As measured, unstrained CdS (P63mc) has a volume of 25.12 Å³/atom (diffraction). wurtzite cadmium sulfide (P63mc) (uniaxial [11-20] strain of -1.6%) was studied in Stillinger-Weber (force field), where its mean atomic volume equals 24.6 Å³ per atom.